rev-vdW-DF2 run on Al4C2Ge (R3m, rhombohedral) finished: volume = 14.6 Å³/atom
MACE-MPA-0 (machine-learned potential) run on chromium sulfide CrS (P63/mmc, hexagonal) (remark: not the ground state) finished: volume = 14.3 Å³/atom; vs expt.: volume = 14.81 Å³/atom (diffraction)
r2SCAN+D3(BJ) run on Al2In2N3Sb (P3m1, trigonal), 2 GPa finished: volume = 16.0 Å³/atom
PBEsol run on Gd2Pd2Pb intermetallic (P4/mbm, tetragonal) finished: volume = 22.2 Å³/atom; vs expt.: volume = 22.54 Å³/atom (diffraction)
PBEsol run on RuCu2Al6 (I4/mmm), +1.5% biaxial strain in the (001) plane finished: volume = 16.3 Å³/atom
PBE run on titanium molybdenum carbide TiMoC (I-4m2, tetragonal) finished: volume = 13.0 Å³/atom
WC run on PbTe (Pm-3m) finished: volume = 29.9 Å³/atom; vs expt.: PbTe (Fm-3m): volume = 29.18 Å³/atom (diffraction)
PET-MAD-S 1.6 (machine-learned potential) run on Sn2CGe (Cm, monoclinic) finished: volume = 21.6 Å³/atom
SevenNet-0 (machine-learned potential) run on RhPtO4 (Pmmm), -2.4% biaxial strain in the (001) plane finished: volume = 10.8 Å³/atom
optB88-vdW run on Sn2S3Se (P3m1), at 2 GPa finished: volume = 23.2 Å³/atom
PBEsol run on wurtzite CdO (P63mc, hexagonal), +2% biaxial strain parallel to (0001) finished: volume = 16.2 Å³/atom; vs expt.: unstrained CdO (Fm-3m): volume = 12.95 Å³/atom (diffraction)
PET-MAD-S 1.6 (machine-learned potential) run on ordered Sn0.5Si0.25Ge0.25O2 (P1, triclinic), +1.6% biaxial strain parallel to (010) finished: volume = 18.3 Å³/atom
PET-OMat-S (machine-learned potential) run on magnesium manganese selenide Mg2MnSe3 (C2/m, monoclinic), -1% biaxial strain parallel to (100) finished: volume = 20.4 Å³/atom
EAM (force field) run on hcp Ni finished: volume = 11.0 Å³/atom; vs expt.: Ni (Fm-3m): volume = 10.94 Å³/atom (293 K, diffraction)
MACE-MPA-0+D3(BJ) (machine-learned potential) run on KYSn2O6 (Amm2) finished: volume = 13.4 Å³/atom
PBEsol run on KTlAs2F12 (P-1, triclinic) finished: volume = 15.2 Å³/atom
PBEsol run on Fe3Ni3AlSb (Amm2), +1.5% biaxial strain in the (001) plane finished: volume = 12.2 Å³/atom
PBE run on cristobalite-like BPO4 finished: volume = 11.0 Å³/atom; vs expt.: volume = 10.38 Å³/atom (diffraction)
PBEsol run on ordered Na0.5Li0.5Te0.25Se0.75 (P3m1, trigonal), 1 GPa finished: volume = 22.5 Å³/atom
LAK run on CdSiNSb (P3m1, trigonal) finished: volume = 22.2 Å³/atom
PBEsol run on stishovite (SiO2) finished: volume = 7.9 Å³/atom; vs expt.: volume = 7.75 Å³/atom (diffraction)
PBEsol run on Pt2GeSi (Pmc21), +1.2% uniaxial strain along [001] finished: volume = 15.6 Å³/atom
PBEsol run on chalcopyrite AlCuS2 (I-42d, tetragonal) finished: volume = 18.0 Å³/atom; vs expt.: volume = 18.57 Å³/atom (diffraction)
PBEsol run on cotunnite SrF2 finished: volume = 14.5 Å³/atom; vs expt.: SrF2 (Fm-3m): volume = 16.26 Å³/atom (diffraction)
PBEsol run on yttrium scandium gallium nitride Y2Sc2GaN5 (R3m, rhombohedral), -2% biaxial strain parallel to (0001) finished: volume = 11.7 Å³/atom
MACE-MPA-0 (machine-learned potential) run on sodium silver mercury oxide NaAgHgO2 (I4mm, tetragonal) finished: volume = 16.5 Å³/atom
MACE-MPA-0 (machine-learned potential) run on calcium chloride CaCl2 (P42/mnm, tetragonal) finished: volume = 29.3 Å³/atom; vs expt.: CaCl2 (Pnnm): volume = 28.09 Å³/atom (diffraction)
PBE+D3(BJ) run on ordered CdS0.5Se0.5 (P3m1, trigonal), +2.25% biaxial strain parallel to (0001) finished: volume = 27.5 Å³/atom
PBEsol run on AlTaS4 (Cmmm), -1% uniaxial strain along [100] finished: volume = 19.3 Å³/atom
PET-OMAD-S (machine-learned potential) run on Ni2In-type Rb2S finished: volume = 31.7 Å³/atom; vs expt.: Rb2S (Fm-3m): volume = 37.31 Å³/atom (diffraction)
GFN1-xTB (tight binding) run on Ga4NPAs2 (R3m, rhombohedral) finished: volume = 20.8 Å³/atom
vdW-DF-cx run on silver copper chloride AgCuCl2 (P-4m2, tetragonal) (remark: doubtful: it relaxed to a cell whose proportions differ from the given one's by over 8%) finished: volume = 18.8 Å³/atom